DFT results

Within WC, Ba2CdH6 [I4/mmm, tetragonal] is found to have a mean atomic volume of 14 Å³ per atom. Within hybrid DFT (HSE06), TiNb11 [Cmmm, orthorhombic] (-3% uniaxial strain along [100]) is found to have a mean atomic volume of 18 Å³ per atom. α-cristobalite silicon dioxide [P41212, tetragonal] was studied in DFT (LDA), where its mean atomic volume equals 14 Å³ per atom. Measurements on it find a volume of 14.27 Å³/atom (296 K, diffraction). BaSb [P63/mmc, hexagonal] was studied in MACE-MPA-0 (machine-learned potential), where its mean atomic volume equals 43 Å³ per atom. ZnLuAlSe4 [I-4, tetragonal] (at 4 GPa) was studied in DFT-PBEsol, where its mean atomic volume equals 21 Å³ per atom. Within hybrid DFT (HSE06), HfTiRh6 [P4/mmm, tetragonal] (+2.4% biaxial strain in the (001) plane) is found to have a mean atomic volume of 15 Å³ per atom. RbAg3S2 [C2/m] was studied in SCAN, where its mean atomic volume equals 23 Å³ per atom. As measured, it has a volume of 23.08 Å³/atom (diffraction). InN (indium(III) nitride) [P42/mnm, tetragonal] was studied in hybrid DFT (HSE06), where its mean atomic volume equals 16 Å³ per atom. As measured, InN (P63mc) has a volume of 15.39 Å³/atom (diffraction). Sc8Sn4TeSe3 [R-3m, rhombohedral] was studied in DFT (r2SCAN), where its mean atomic volume equals 24 Å³ per atom. Within MACE-MPA-0 (machine-learned potential), TaNbCo [P4/nbm] is found to have a mean atomic volume of 16 Å³ per atom. Within vdW-DF-C09, Ba2SrSn3O9 [Cmmm] is found to have a mean atomic volume of 14 Å³ per atom. Within DFT (r2SCAN), V6SnPb [Pm-3, cubic] is found to have a mean atomic volume of 15 Å³ per atom. Within PET-OMat-S (machine-learned potential), Cs5CoSO2 [P4/mmm, tetragonal] is found to have a mean atomic volume of 37 Å³ per atom. Ni2Cu2Al3 [I4mm, tetragonal] was studied in PET-OMat-S (machine-learned potential), where its mean atomic volume equals 12 Å³ per atom. K2SiAsP [Ima2, orthorhombic] (-1.6% uniaxial strain along [001]) was studied in hybrid DFT (HSE06), where its mean atomic volume equals 28 Å³ per atom. Within DFT (r2SCAN), CdZn4Se2Te3 [C2/m, monoclinic] (at 1.5 GPa) is found to have a mean atomic volume of 22 Å³ per atom. Pt9AuSn2 [P4/mmm, tetragonal] was studied in DFT-PBEsol, where its mean atomic volume equals 16 Å³ per atom. Within PET-OMat-S (machine-learned potential), SrCaPd2Al4Si2 [C2, monoclinic] is found to have a mean atomic volume of 19 Å³ per atom. In2O2Te [I4/mmm, tetragonal] was studied in DFT-PBEsol, where its mean atomic volume equals 17 Å³ per atom. Within PET-MAD-S 1.6 (machine-learned potential), Y2Ni8SiGe [Immm, orthorhombic] is found to have a mean atomic volume of 14 Å³ per atom. Within DFT-PBEsol, Eu2MnH6 [P-3m1, trigonal] is found to have a mean atomic volume of 9 Å³ per atom. antiperovskite tetracobalt nitride (at 4 GPa) was studied in PET-OMat-S (machine-learned potential), where its mean atomic volume equals 10 Å³ per atom. Within DFT (r2SCAN), AuNiS2 [P2/c, monoclinic] is found to have a mean atomic volume of 17 Å³ per atom. Within DFT (LDA), ZnSb2O6 (zinc antimonate) [P-31m, trigonal] is found to have a mean atomic volume of 11 Å³ per atom. As measured, ZnSb2O6 (P42/mnm) has a volume of 11.19 Å³/atom (diffraction).